SrY2Si3O10 (P-1): calculated and measured properties

Volume: expt.: 12.83 Å³/atom (diffraction) | calculated: r2SCAN 12.87 Å³/atom; r²SCAN+rVV10 12.69 Å³/atom